compound  symmetry  system  experimental value  method  remark  result
Ge2TeSe4S2  C2  -  -  r²SCAN  doubtful: it includes the strain energy of another functional's geometry  formation energy per atom -0.1 eV/atom
TaSn  #139  -  -  PBEsol  -  mean atomic volume 22 Å³/atom
NiCu  #166  -  -  r²SCAN  -  cell length a 2.488 Å; lattice parameter c 24.51 Å; density 9.272 g cm⁻³; avg. NN distance rNN 2.461 Å
Ca2Ge  Fm-3m  -1.5% biaxial strain in the (001) plane  -  LC-ωPBE  -  theoretical energy band gap 4.7 eV
KNaLi₂Se₂  #99  -  -  LDA  -  theoretical smallest valence-to-conduction band gap at the same k-point 2.030 eV
PdCu₂  #12  under uniaxial strain of -1.2% in the [100] direction  -  MEAM (force field)  -  mean atomic volume 12 Å³/atom
La₂NiZn  #38  +3% (001) biaxial strain, out-of-plane dimension fixed  -  r²SCAN  -  avg. NN distance rNN 2.802 Å; shortest Ni nearest-neighbour distance 2.666 Å; first-shell Ni bond distance (max.) 3.272 Å
Pt₂CoAl  #123  -  -  PBEsol  without LO-TO splitting  highest-frequency Γ mode without LO–TO splitting 279 cm-1
Ga₂InB₂P₅  #8  -  -  HSE06  -  mean atomic volume 17 Å³/atom
TiZr₂S₃Se₃  #156  -  -  rVV10  doubtful: the gap is so narrow that the bands may be inverted  reciprocal of the direction-averaged inverse hole effective mass 0.182 m_e
InAlSTe  #6  biaxially strained by +1% in the (001) plane  -  PET-OMAD-S+D3(BJ) (machine-learned potential)  -  mean atomic volume 24 Å³/atom
Nb₂Sn  #65  -  -  HISS+SOC  -  bulk modulus B0 174 GPa
AsPTe₃  #8  -  -  r2SCAN+D3(BJ)  doubtful: the gap is so narrow that the bands may be inverted  electron band mass 0.20 m_e
LiNbO₂  #194  under uniaxial strain of -3% in the [112̄0] direction  -  r²SCAN  -  lowest q = 0 optical phonon frequency ν_opt (minus sign if imaginary) 70.63 cm-1; average electronic part of the relative permittivity 8.181; orientationally averaged refractive index in the long-wavelength limit 2.860
LaGe₂  #141  cell parameters taken from LaSi₂  -  HSE06  -  electronic density of states near the Fermi level (within about 0.2 eV) 0.348 states/eV per atom
GeBr₂  #19  -  GeBr2 (P21/c): volume 30.49 Å³/atom (diffraction)  rVV10  -  mean atomic volume 30 Å³/atom
TaZrSi  #139  -  -  r²SCAN  -  mean atomic volume 18 Å³/atom
Sr4SSe3  Cmmm  on the lattice of Ba4SSe3  -  TASK  -  theoretical energy band gap 4.2 eV
Ca₂Au₂CoNiP₄  #21  -  -  HSE06  -  electronic density of states near the Fermi level (within about 0.2 eV) 0.141 states/eV per atom; spin polarization near the Fermi level 18.10 %; maximum site-projected spin moment 1.871 Bohr magnetons
Ti₂Zr₂N₃  #12  -  -  HSE06  doubtful: it includes the strain energy of another functional's geometry  formation energy per atom -1.6 eV/atom
GaAl₄As₄P  #119  -  -  PET-OMat-S (machine-learned potential)  -  formation energy per atom -0.5 eV/atom
NaIF₆  #148  -  -  r²SCAN  -  lowest q = 0 optical phonon frequency ν_opt (minus sign if imaginary) -121.1 cm-1; average electronic part of the relative permittivity 2.456; orientationally averaged refractive index in the long-wavelength limit 1.567; ne − no 0.041
ZnCdSSe  #8  -  -  PBEsol  without LO-TO splitting  highest-frequency Γ mode without LO–TO splitting 299 cm-1
Cd₄AsPAt₂  #82  -  -  rev-vdW-DF2  doubtful: it includes the strain energy of another functional's geometry  mixing energy relative to Cd₂PAt and Cd₂AsAt in the I4̄2d structure 0.810 meV/atom